Simulation summary

Calculations on CrRe3B2 (Cmmm) with DFT (r2SCAN) yield a maximum atomic magnetic moment μ_max of 1.85 Bohr magnetons, a magnetisation μ0M of 0.00 T, an absolute value of the spin polarization at EF of 0.0 % and a magnetic energy difference ΔE = E_other − EFM (lowest-energy other order) of -118.6 meV per magnetic atom.

With PBEsol+DMFT at 600 K, paramagnetic, we obtain for CsMnCl4 (P4/mbm) (double counting: following, kelvin: 600) an energy gap from paramagnetic DMFT of 0.5 eV, a largest long-lived local moment of the paramagnet along a single axis from dynamical mean-field theory of 4.1 Bohr magnetons and a largest DMFT instantaneous on-site magnetic moment (z component) of 4.16 Bohr magnetons.

Calculations on MgTi2Pd2 (I4/mmm) with DFT (r2SCAN) yield a calculated density of 6.98 g/cm³, a formation energy with respect to competing phases of -16 meV per atom, a crystal binding energy relative to isolated atoms of 4.43 eV per atom and a Fermi-level density of states of 0.57 per eV per atom.

With DFT (r2SCAN), we obtain for tetragonal Ba2Mo5O8N (P4/mmm) a calculated E_gap of 0.00 eV.

Calculations on orthorhombic CaY2Pt (Pnma) with DFT-PBE yield a ΔEf of -0.64 eV per atom.

Calculations on tetragonal PaNSe (P4/nmm) with DFT (r2SCAN) yield a total magnetic moment per atom of 0.00 Bohr magnetons per atom.

With DFT (r2SCAN), we obtain for tetragonal LiMnCo4Si2 (I41/amd) a calculated density of 7.04 g/cm³, a formation energy with respect to competing phases of 39 meV per atom, a crystal binding energy relative to isolated atoms of 4.48 eV per atom and a Fermi-level density of states of 0.52 per eV per atom.

Calculations on RbAg2SbTe3 (Cm) with r2SCAN+rVV10 yield a calculated density of 6.05 g/cm³ and a crystal binding energy relative to isolated atoms of 2.84 eV per atom.

With HSEsol, we obtain for tetragonal MgAl2Se4 (I-4) a ΔEf of -1.13 eV per atom.

With r2SCAN+rVV10, we obtain for rhombohedral KSnBr5 (R32) a calculated density of 4.02 g/cm³, a formation energy with respect to competing phases of 47 meV per atom and a crystal binding energy relative to isolated atoms of 2.78 eV per atom.

Calculations on rhombohedral NiAuF6 (R-3) with hybrid DFT (HSE06) yield a calculated Eg^dir of 2.41 eV and a calculated density of 5.78 g/cm³.

Calculations on rhombohedral BeCoF6 (R-3) with r2SCAN+U yield a ΔEf of -2.26 eV per atom.

In the lab, Cs3ZnCl5 (I4/mcm) shows a volume of 34.39 Å³/atom (292 K, diffraction). Calculations on Cs3ZnCl5 (P2221) with r2SCAN+rVV10 yield a volume per atom of 31.5 Å³/atom.

With r2SCAN+rVV10, we obtain for hexagonal BaFe(CN)3 (P63/m) a calculated density of 4.01 g/cm³, a formation energy with respect to competing phases of 203 meV per atom, a crystal binding energy relative to isolated atoms of 5.92 eV per atom and a Fermi-level density of states of 0.05 per eV per atom.

Calculations on tetragonal K2MgCl2F2 (I4/mmm) with DFT (r2SCAN) yield a total magnetic moment per atom of 0.00 Bohr magnetons per atom.

With DFT (r2SCAN), we obtain for tetragonal Y2Cu2In (P4/mbm) a volume per atom of 21.1 Å³/atom.